Calculated properties

Within DFT (LDA), Ba3Bi2N7 (I4/mmm) (on the lattice of Ba3Bi2O7) is found to have a density of states within about 0.4 eV of the Fermi level of 1.062 states/eV per atom. Within DFT-r2SCAN, LaInGeN2O2 (P3m1) is found to have a mean electron effective mass of 0.37 electron masses. Within DFT-r2SCAN, ordered Hg0.6Zn0.4S (I-4m2) (+1% uniaxial strain along [001]) is found to have a volume of 23.3 Å³ per atom. Within DFT-PBEsol, TeO3 (P6322) is found to have an onset of strong absorption (10 per μm) of 2.493 eV, a reflectance at 589 nm of 18.66 %, a refractive index at 589 nm of 2.494, an extinction coefficient at 589 nm of 0.239 and a refractive index at 193 nm of 2.522. Within DFT-r2SCAN, Ca3Ga4Si2 (C2/m) is found to have a volume of 21.9 Å³ per atom. Within DFT (LDA), RuCo6Ag3 (P3m1) is found to have a net magnetic moment of 0.86 μB per atom. fluorite-type gold dialuminide (-1% biaxial strain in the (111) plane) was studied in DFT (LDA), where its density of states within about 0.2 eV of the Fermi level equals 0.300 states/eV per atom, its mean Fermi velocity equals 10.78 10⁵ m/s, its energy relative to the unstrained cell equals 1.875 meV/atom and its mean in-plane stress, positive in tension equals -1.808 GPa. caesium manganese bromide (P6_3/mmc) (+2% biaxial strain in the (0001) plane, other dimensions held) was studied in DFT-HSE06 (remark: not the ground state), where its hole mass (harmonic mean over directions) equals 1.075 m_e and its largest spin moment on one atom equals 4.623 μB. Experiment gives unstrained CsMnBr3 (P63/mmc) an ordered moment of 3.3 μB (for Mn, neutron diffraction). Ir2PtAl3 (Cmmm) was studied in MACE-MPA-0 (machine-learned potential), where its formation energy equals -0.93 eV per atom. TaCoCu4 (F-43m) was studied in DFT-PBEsol, where its Poisson's ratio (Hill average) equals 0.329, its longitudinal speed of sound in a polycrystal equals 5.280 km/s, its transverse speed of sound in a polycrystal equals 2.668 km/s and its elastic Debye temperature equals 388.4 K. TiSn3S2Se4Te2 (P3m1) (on the lattice of TiMo3S2Se4Te2) was studied in r²SCAN+D3(BJ), where its mean distance to the nearest neighbour equals 2.666 Å and its mean distance from the Sn site to its 6 nearest neighbours equals 2.642 Å. Cu2CdSiSe4 (Ama2) was studied in SCAN+rVV10, where its calculated band gap equals 0.00 eV. Within TM, V2ZrPd4Ge2Si2 (Immm) is found to have a calculated band gap of 0.00 eV. Within DFT (LDA), Sc2TiIn (P4/mmm) is found to have a volume of 20.0 Å³ per atom. Within SOGGA11, CuSbSn (R-3m) is found to have a formation energy of -0.03 eV per atom. Within PET-OMAD-S+D3(BJ) (machine-learned potential), GeH3BCl5NSi (P2_1/m) (at 1 GPa) is found to have a volume of 17.3 Å³ per atom. Within DFT-PBEsol, MnFe5CoGe (Pm) is found to have a volume of 11.1 Å³ per atom. CdGa4Sb4Se (R3m) was studied in DFT-r2SCAN, where its mean electron effective mass equals 0.03 electron masses. Ge5Te6 (R-3m) (+2% biaxial strain in the (0001) plane) was studied in TASK, where its density of states within about 0.4 eV of the Fermi level equals 0.416 states/eV per atom. Within PET-OMat-S (machine-learned potential), Ag2HfSe3 (C2/m) is found to have a formation energy of -0.67 eV per atom. Ag2CdSnSe4 (Aem2) was studied in DFT (LDA) (remark: doubtful: it includes the strain energy of another functional's geometry), where its formation energy equals -0.18 eV per atom. When Ag2CdSnSe4 (orthorhombic, Cmc21) is measured, the formation enthalpy is -300.8 kJ/mol (298 K, EMF). Within PET-MAD-S 1.6+D3(BJ) (machine-learned potential), InGa2Al3As6 (R3) is found to have a formation energy of -0.49 eV per atom. Within DFT-r2SCAN, Sc2YS (R-3m) is found to have a density of states within about 0.2 eV of the Fermi level of 1.208 states/eV per atom, a mean Fermi velocity of 1.747 10⁵ m/s, a shear modulus (Hill average) of 26.95 GPa, a Young's modulus (Hill average) of 70.46 GPa, an elastic constant C11 of 109.4 GPa and an elastic constant C12 of 35.21 GPa. Within DFT (LDA), Cs2TcF6 (P-3m1) is found to have a density of states within about 0.2 eV of the Fermi level of 1.778 states/eV per atom.